ZnN4H8Cl2 (C2/m): calculated and measured properties

Volume: calculated: PET-OMat-S+D3(BJ) (machine-learned potential) 9.385 Å³/atom; r²SCAN+rVV10 9.17 Å³/atom; r2SCAN 9.385 Å³/atom; r²SCAN+D4 9.26 Å³/atom; HSE06 9.822 Å³/atom; PBEsol 9.174 Å³/atom | expt.: 9.44 Å³/atom (diffraction)